Computed values

Within G0W0 from r2SCAN, plus r2SCAN's shift by spin-orbit coupling, 2H-MoSe₂ (structure from r2SCAN with the rVV10 vdW correction) is found to have a calculated band gap of 1.27 eV. Experimentally, it has a band gap of 1.1 eV (2H, indirect, bulk).

full-Heusler Ni₂MnSn was studied in vdW-DF3-opt2, where its volume per atom equals 13.5 Å³ per atom. Experimentally, it has a volume of 13.91 Å³/atom (diffraction).

Within PBEsol, hcp Gd (space group P63/mmc) is found to have a site-resolved spin magnetic moment of Gd of 7.22 μ_B. Experimentally, Gd (P63/mmc) has an ordered moment of 6.44 μB (single crystal, for Gd, local 4f moment by spin density integration, below saturation at unstated measurement temperature, excludes conduction electron polarization, polarized neutron diffraction).

wurtzite BeO (space group P63mc) was studied in RPBE, where its longitudinal sound speed cl equals 11.7 km/s, its transverse sound velocity equals 7.18 km/s and its Debye temperature equals 1221 K. Experimentally, it has a longitudinal speed of sound of 12.05 km/s (bromellite, polycrystal, 298 K, ultrasonic interferometry), a transverse speed of sound of 7.41 km/s (298 K) and a Debye temperature of 1260 K (hexagonal).

Na₂MnGe₂Se₆ (space group I4/mcm) was studied in BEEF-vdW, where its calculated band gap equals 1.15 eV. As measured, it has an optical gap of 1.93 eV (an indirect gap, at an unstated temperature, by UV-vis-NIR spectroscopy).

GdB₆ (space group Pm3̄m) was studied in rVV10 (remark: in its own antiferromagnetic order), where its magnetic moment per atom equals 0.00 Bohr magnetons per atom.

CsNO₃-II was studied in AM05, where its length of lattice vector a equals 11.115 Å and its c-axis lattice parameter equals 7.855 Å. In the lab, it shows a = 10.95, c = 7.8 Å (diffraction).

zircon-type YVO₄ was studied in PBEsol, where its total (electronic + ionic) dielectric constant equals 11.6. Measurements on YVO4 (I41/amd) find a static permittivity of 9.9 (polycrystal, microwave dielectric measurement).

Within HSE06, NaH₃Se₂O₆ (space group P2₁/c) is found to have a ΔHf of -1.03 eV per atom. In the lab, it shows a formation enthalpy of -1316.6 kJ/mol (single crystal, 298.15 K, solution/reaction calorimetry).

CaCu5-type LaNi₅ was studied in r2SCAN+rVV10, where its volume per atom equals 13.8 Å³ per atom. As measured, it has a volume of 14.42 Å³/atom (diffraction).

Within r2SCAN0, BaZnF₄ (space group Cmc2₁) is found to have a length of lattice vector a of 4.184 Å, a cell parameter along the b axis of 14.467 Å and a c-axis lattice parameter of 5.810 Å. In experiments on BaZnF4 (Cmc21), a = 4.191, b = 14.513, c = 5.836 Å (10 K, diffraction, on the paper's own axes).

Within B3LYP, chalcopyrite CdGeAs2 (space group I-42d) is found to have a ΔHf of -0.15 eV per atom. As measured, it has a formation enthalpy of -64.8 kJ/mol.

1:2 ordered perovskite Ba₃MgNb₂O₉ was studied in r2SCAN+D4, where its total (electronic + ionic) dielectric constant equals 37.3. Measurements on Ba3MgNb2O9 (P-3m1) find a static permittivity of 32 (microwave measurement).

Within vdW-DF-cx, Heusler Ni₂TiGa (space group Fm3̄m) is found to have a site-resolved spin magnetic moment of Ni of 0.00 μ_B and a site-resolved spin magnetic moment of Ti of 0.00 μ_B.

Ir3Ge7-type Mo₃Sb₇ was studied in MS2, where its magnetic moment per atom equals 0.00 Bohr magnetons per atom.

MoI₂ (space group Cmce) was studied in r2SCAN+D3, where its magnetic moment per atom equals 0.00 Bohr magnetons per atom.